Simulation summary

Q: What does PBE0@PBE give for Ge2O7Y2 in C2/m, #12?
A: The calculated E_g is 6.68 eV.

Q: What does PBEsol give for the point defect Pb(Zr) in HfN2Zr in P4/mmm, #123 (12.5% Pb doping, +1% biaxial strain in the (001) plane)?
A: The unit-cell parameter a is 3.232 Å, the c is 4.566 Å, the average distance from the impurity site to the 6 nearest atoms is 2.391 Å and the per-atom volume change ΔV/V_0 is 1.106 %.

Q: What does rev-vdW-DF2 give for a 2D slab of Ge2S5Sc2 in P-3m1, #164 (layer count 2)?
A: The ionization potential (IP) is 6.19 eV.

Q: What does SevenNet-l3i5 (machine-learned potential) give for a (001)-oriented surface of MnP-type IrSi (6.3 Å thick film)?
A: The surface energy is 1.37 J m-2.

Task: estimate the PBEsol result for N substituting for O (6-fold site) in Sc2O3 in P-3m1 (16.7% N).
Answer: unit-cell parameter a 3.359 Å, c 5.584 Å, average distance from the impurity site to the 6 nearest atoms 2.386 Å and per-atom volume change ΔV/V_0 1.301 %

In experiments on CdSe (P63mc), the volume is 28.05 Å³/atom (diffraction).
Q: What does Stillinger-Weber (force field) give for hexagonal CdSe?
A: The average volume per atom is 27.7 Å³ per atom.

Task: estimate the PBEsol result for a (11-20)-oriented surface of Ca2IN in R-3m, #166 (5.6 Å thick film).
Answer: ionization potential (IP) 3.21 eV

Task: estimate the PET-OMat-S (machine-learned potential) result for the neutral point defect V(N) (site 1 of 6) in Al2GaInN6Y2 in P1, #1 (pure-element reservoirs, 36-atom supercell).
Answer: defect formation energy 2.62 eV

Q: What does HSE06@PBE give for a (10-10)-oriented surface of AlInS3 in R-3, #148 (7.3 Å thick film)?
A: The calculated E_g (direct) is 2.426 eV.

When Se (P21/c) is measured, the volume is 30.28 Å³/atom (diffraction).
Q: What does PET-OMAD-S (machine-learned potential) give for Se in Pm-3m, #221?
A: The average volume per atom is 21.6 Å³ per atom.

Q: What does r2SCAN+D3(BJ) give for a 2D slab of In2SSe in P6_3mc, #186 (1L)?
A: The CBM effective mass is 0.23 m_e.

Q: What does r²SCAN give for a (11-20)-oriented surface of Al2CS in R3m, #160 (10.4 Å thick film)?
A: The ionization potential (IP) is 4.82 eV.

Task: estimate the PBEsol result for the point defect Ni(Pt) in half-Heusler PtSbSc in F-43m, #216 (1/8 substitution).
Answer: substitution energy 0.87 eV

Q: What does PBEsol give for GaSb-I?
A: The average volume per atom is 28.5 Å³ per atom.

In the lab, GaS (P63/mmc) shows an ionisation energy of 6.5 eV.
Task: estimate the optB86b-vdW result for a 2D slab of beta-GaS in P6_3/mmc, #194 (layer count 2).
Answer: ionization potential (IP) 6.13 eV

Task: estimate the PBE+D3(BJ) result for Ge2Mg6Si in Immm, #71.
Answer: average volume per atom 21.2 Å³ per atom

Q: What does WC give for the point defect Si(Ga) in AlGaInP3 in P3m1, #156 (1/4 substitution) (remark: doubtful)?
A: The calculated largest gap near E_F is 0.548 eV.

Q: What does r²SCAN give for C5Si3 in P-43m, #215?
A: The average volume per atom is 9.2 Å³ per atom.

Task: estimate the LDA result for a 2D slab of Sb2SeTe2 in R3m, #160 (1L) (remark: doubtful).
Answer: ionization potential (IP) 5.20 eV

Task: estimate the PET-OMAD-S (machine-learned potential) result for Mg2Sn2As3 in R3m.
Answer: compression modulus 45 GPa

Q: What does rev-vdW-DF2 give for a 2D slab of PbSe in Cmcm, #63 (layer count 2)?
A: The cleavage energy E_cl is 0.44 J m-2.

Experimentally, the (110) surface of GaP (F-43m) has an ionisation energy of 5.98 eV (single crystal, (110) face, 1x1 surface).
Q: What does PBE+D3(BJ) give for the (110) surface of zinc-blende GaP in F-43m (17.3 Å film)?
A: The ionization potential (IP) is 5.30 eV.

Q: What does HSE06@PBE give for a (010)-oriented surface of Ge5Si in Imm2, #44 (hydrogen-terminated film, 6.0 Å thick)?
A: The calculated E_g (direct) is 2.119 eV.

Task: estimate the PBEsol result for Te substituting for I in Ba2AgO6I in Fm-3m (1 in 4).
Answer: substitution energy -1.76 eV

Q: What does HSE06 give for the (11-20) surface of Nb3VC2 in P3m1 (7.7 Å film)?
A: The calculated E_g is 0.00 eV.

In experiments on Nb6Sn6Y (P6/mmm), the volume is 20.92 Å³/atom (293 K, diffraction).
Q: What does PET-OMAD-S (machine-learned potential) give for Nb6Sn6Y in P6/mmm, #191?
A: The average volume per atom is 20.8 Å³ per atom.

Task: estimate the r2SCAN+D3(BJ)-ATM result for a 2D slab of 1T-Se2Ti (1L).
Answer: cleavage energy E_cl 0.33 J m-2

Task: estimate the PBE result for NbSbTa2 in Ama2, #40.
Answer: ΔE_f -0.16 eV per atom

Q: What does PBE give for the point defect Sn(Si) in Sb2SiZn in R3m, #160 (1/13 substitution)?
A: The mean density of states in a window of roughly ±0.4 eV centred on E_F is 0.217 states/eV per atom.

Task: estimate the PBE+D3(BJ) result for the (110) surface of Li2ClBr in P4/mmm (16.0 Å film).
Answer: calculated E_g 5.52 eV

Task: estimate the PBEsol result for the point defect Ga(Si) in Si in R-3m, #166 (doped at 1 in 32, biaxially strained by -2.4% in the (111) plane) (remark: doubtful).
Answer: substitution energy 0.57 eV

Q: What does LDA give for a (010)-oriented surface of NiPdSi2 in Pmn2_1, #31 (16.1 Å thick film)?
A: The WF is 5.01 eV.